Task: estimate the DFT-LDA result for Cu2ZnI2Cl2 (Cmm2).
Answer: energy of formation -0.7 eV per atom

Q: What does GGA-PBEsol give for Mg2V3O8 (P63mc) (remark: doubtful: the cells may differ in a second way, such as a distortion that only some of them made, so their differences needn't come from the stated change)?
A: The volume is 10 Å³ per atom.

Task: estimate the GGA-PBEsol result for Rh2Co3Ni (No. 12) (under uniaxial strain of +2% in the [001] direction, other dimensions fixed).
Answer: lowest optical phonon at the zone centre (negative if imaginary) 124.0 cm⁻¹

When Pb2SiS4 (P21/c) is measured, the volume is 24.43 Å³/atom (diffraction).
Task: estimate the GGA-PBEsol result for lead thiosilicate (No. 11).
Answer: volume 24 Å³ per atom

Q: What does PET-OMat-S (machine-learned potential) give for ZnGePAs (R3m) (at 1 GPa)?
A: The volume is 22 Å³ per atom.

Measurements on unstrained CuInS2 (I-42d) find a volume of 21.22 Å³/atom (diffraction).
Task: estimate the HISS result for CuAu-ordered copper indium disulfide (No. 115) (+1% (001) biaxial strain).
Answer: volume 21 Å³ per atom

Task: estimate the HSE result for V2W (No. 164).
Answer: density of states within about 0.4 eV of the Fermi level 0.793 states/eV per atom

Q: What does HISS give for ordered In0.5Ga0.5As0.25Sb0.25P0.5 (No. 6) (P = 0.5 GPa)?
A: The volume is 25 Å³ per atom.

When MoP (P-6m2) is measured, the volume is 14.35 Å³/atom (diffraction).
Q: What does r²SCAN give for molybdenum monophosphide (No. 194)?
A: The volume is 14 Å³ per atom.

Task: estimate the TPSS result for NbPd2Cu (No. 123) (remark: doubtful: a missing or small moment may come from starting with too little spin, or none).
Answer: largest spin moment on one atom 0.001 μB

Q: What does HSE give for ZrAgZn4 (No. 216) (remark: without LO-TO splitting)?
A: The top optical phonon is 275 cm⁻¹.

Task: estimate the GGA-PBEsol result for GeTe3 (No. 123).
Answer: energy of formation 0.0 eV per atom

Q: What does GGA-PBEsol give for dibismuth tritelluride (No. 167)?
A: The lowest optical phonon at the zone centre (negative if imaginary) is 10.66 cm⁻¹.

Q: What does HSE give for Sr2CrO2Cl2 (No. 139) (remark: not the ground state)?
A: The energy of formation is -2.5 eV per atom.

Task: estimate the PET-OMAD-S (machine-learned potential) result for Y2RhGe (No. 38).
Answer: volume 21 Å³ per atom

Q: What does RPA@r2SCAN give for Li2YAlO4 (No. 121)?
A: The energy of formation is -3.1 eV per atom.